First-principles data

## Rb (Im-3m)
r²SCAN results
electron-phonon resistivity at 300 K: 5 uOhm cm
expt.: resistivity = 12.5 μΩ cm (bcc, 293 K)

## LiAg7 (Fm-3m)
PBEsol results
electron-phonon resistivity at 300 K: 3 uOhm cm

## fluorite-type AuIn2, (001) plane strained biaxially by +1.6%
r²SCAN results
electron-phonon resistivity at 300 K: 8 uOhm cm
expt.: unstrained AuIn2 (Fm-3m): resistivity = 8 μΩ cm (295 K, quoted from Jan et al.)

## TaW2Mo (F-43m)
PBEsol results
remark: doubtful
electron-phonon resistivity at 300 K: 5 uOhm cm

## hexagonal close-packed Lu
r²SCAN results
electron-phonon resistivity at 300 K: 51 uOhm cm
expt.: resistivity = 59 μΩ cm (298 K)

## TiN, uniaxial strain ∥ [001]: +2.4%
PBEsol results
electron-phonon resistivity at 300 K: 16 uOhm cm
expt.: unstrained TiN (Fm-3m): resistivity = 25 μΩ cm (bulk)

## V (Im-3m, #229), at a pressure of 4 GPa
r²SCAN results
remark: doubtful
electron-phonon resistivity at 300 K: 31 uOhm cm
expt.: V (bcc, Im-3m) at ambient pressure: resistivity = 20 μΩ cm (298 K)

## TaTiMo (P3m1), on the lattice of TaWMo
PBEsol results
electron-phonon resistivity at 300 K: 25 uOhm cm

## MoP (P-6m2, #187), uniaxial strain ∥ [0001]: +1.6%
PBEsol results
electron-phonon resistivity at 300 K: 11 uOhm cm

## NbGa3 (I4/mmm), +0.75% biaxial strain in the (001) plane
PBEsol results
electron-phonon resistivity at 300 K: 25 uOhm cm

## RhCuAl2 (P4/mmm, #123)
r²SCAN results
electron-phonon resistivity at 300 K: 10 uOhm cm

## TiC (Fm-3m, #225), cell parameters taken from ZrC
PBEsol results
electron-phonon resistivity at 300 K: 89 uOhm cm
expt.: unstrained TiC (cubic, Fm-3m): resistivity = 52.5 μΩ cm